Calculated properties

| crystal | symmetry | case | theory | remark | volume [Å³ per atom] | measured |
|---|---|---|---|---|---|---|
| Ti4Co7Ge3Si3 | R3m | - | r²SCAN | - | 12.5 | - |
| L21 Ni$_{2}$CuSn | - | - | PET-OMat-S (machine-learned potential) | - | 13.3 | volume = 13.05 Å³/atom (diffraction) |
| Be$_{2}$Ti | No. 227 | at 9 GPa | r²SCAN | - | 10.4 | - |
| RuNiCoAl$_{2}$ | No. 107 | - | PBE | - | 12.9 | - |
| BaSnHf$_{2}$O$_{6}$ | No. 25 | - | r²SCAN | - | 14.3 | - |
| NbMoN$_{2}$ | No. 164 | - | r²SCAN | doubtful: the cell's symmetry or starting geometry may have kept it from a lower structure | 10.4 | - |
| Li$_{6}$PBi | No. 187 | +1.5% biaxial strain in the (0001) plane | PBE+D3(BJ) | - | 17.1 | - |
| Sr2NI | R-3m | - | r²SCAN | - | 27.1 | volume = 26.69 Å³/atom (150 K, diffraction) |
| CdSnHg2Se4 | Pmmm | - | PBEsol | - | 23.5 | - |
| Al3NPAs | P3m1 | - | PBEsol | - | 17.6 | - |
| Rb$_{2}$Ca$_{2}$AsSb | No. 99 | +0.5% biaxial strain in the (001) plane | LDA | - | 35.6 | - |
| W$_{7}$Mo | No. 12 | - | PBEsol | - | 15.6 | - |